{"compound": "ScAlN2", "space_group": "P3m1", "system": "on the lattice of InAlN2", "method": "DFT-PBEsol", "calculated smallest direct gap [eV]": 2.878}
{"compound": "Br4CsCuRb", "space_group": "I-4m2", "method": "hybrid DFT (HSE06)", "calculated band gap [eV]": 2.0}
{"compound": "RuMoSi4", "space_group": "Cmme", "method": "DFT (LDA)", "density of states within about 0.4 eV of the Fermi level [states/eV per atom]": 0.186}
{"compound": "LaLuTa2O8", "space_group": "P2", "method": "SCAN", "formation energy [eV/atom]": -3.5}
{"compound": "CoMnNiPt", "space_group": "Pmmm", "method": "DFT (LDA)", "magnetic moment [μB/atom]": 1.2}
{"compound": "CoS6Sr2W", "space_group": "Fm-3m", "method": "PET-OMat-S (machine-learned potential)", "volume [Å³/atom]": 21}
{"compound": "normal spinel Mg2O4Sn", "space_group": "Fd-3m", "method": "MACE-MPA-0 (machine-learned potential)", "volume [Å³/atom]": 12}
{"compound": "NiRhRu2", "space_group": "Pmmm", "method": "LAK", "remark": "doubtful: it includes the strain energy of another functional's geometry", "formation energy [eV/atom]": 0.2}
{"compound": "LiNaIn2Se4", "space_group": "I-4", "method": "MACE-MPA-0+D3(BJ) (machine-learned potential)", "shear modulus (Hill average) [GPa]": 10.04, "Young's modulus (Hill average) [GPa]": 27.47, "elastic constant C11 [GPa]": 43.67, "elastic constant C12 [GPa]": 26.66, "elastic constant C13 [GPa]": 32.45, "elastic constant C33 [GPa]": 41.71}
{"compound": "WMoN2", "space_group": "P-3m1", "method": "PBE+SOC", "density of states within about 0.2 eV of the Fermi level [states/eV per atom]": 0.453, "mean Fermi velocity [10⁵ m/s]": 7.094}
{"compound": "CGeSi2", "space_group": "P3m1", "system": "at 8 GPa", "method": "DFT (LDA)", "remark": "doubtful", "volume [Å³/atom]": 14}
{"compound": "CGe2Pb2", "space_group": "Cm", "system": "on the lattice of Sn2Ge2C", "method": "RPBE", "remark": "doubtful", "density of states within about 0.2 eV of the Fermi level [states/eV per atom]": 0.308}
{"compound": "HfMg4O8Si", "space_group": "C2/m", "system": "+2% uniaxial strain along [010]", "method": "SCAN", "energy relative to the unstrained cell [meV/atom]": 2.243, "uniaxial stress, positive in tension [GPa]": 3.576}
{"compound": "AlGaSi6Zr10", "space_group": "P-31m", "method": "PET-MAD-S 1.6 (machine-learned potential)", "lowest optical phonon at the zone centre (negative if imaginary) [cm⁻¹]": 108.3}
{"compound": "hexagonal Br3La", "space_group": "P63/m", "method": "GW (G0W0 from PBE)", "calculated band gap [eV]": 6.0, "observed": "optical gap = 5.4 eV (10 K, synchrotron luminescence excitation spectra)"}
{"compound": "O6SbSn2Ta", "space_group": "Amm2", "method": "rev-vdW-DF2", "electron effective mass [m_e]": 0.42}
{"compound": "GaIn3O6", "space_group": "R3", "method": "DFT-PBE", "density [g/cm³]": 6.826, "mean distance to the nearest neighbour [Å]": 2.077, "lattice constant a [Å]": 5.455, "lattice constant c [Å]": 14.45, "mean distance from the Ga site to its 6 nearest neighbours [Å]": 2.057}
{"compound": "6H-SiC", "space_group": "P63mc", "system": "-1.6% biaxial strain in the (0001) plane", "method": "DFT-PBE", "electron effective mass [m_e]": 0.63, "observed": "unstrained SiC (6H, P63mc): electron mass = 0.69 m_e"}
{"compound": "CoMnO6Sr2", "space_group": "P4/mmm", "system": "-2.4% biaxial strain in the (100) plane, other dimensions held", "method": "DFT (LDA)", "density of states within about 0.2 eV of the Fermi level [states/eV per atom]": 0.670, "spin polarisation near the Fermi level [%]": 14.09, "largest spin moment on one atom [μB]": 2.049, "energy relative to the unstrained cell [meV/atom]": 18.35, "mean in-plane stress, positive in tension [GPa]": -11.78}
{"compound": "HfO2", "space_group": "P42/nmc", "method": "DFT-PBE", "calculated band gap [eV]": 4.9, "observed": "HfO2 (monoclinic, P21/c): band gap = 5.8 eV"}
{"compound": "Mo3S4Se4V", "space_group": "P3m1", "method": "PBE+D2", "magnetic moment [μB/atom]": 0.1}
{"compound": "C5Hf6", "space_group": "C2/m", "method": "rSCAN", "calculated band gap [eV]": 0.0}
{"compound": "RuSTe", "space_group": "Cm", "method": "SevenNet-l3i5 (machine-learned potential)", "bulk modulus [GPa]": 82}
{"compound": "AuLiZn2", "space_group": "Fm-3m", "method": "DFT-PBE", "calculated band gap [eV]": 0.0}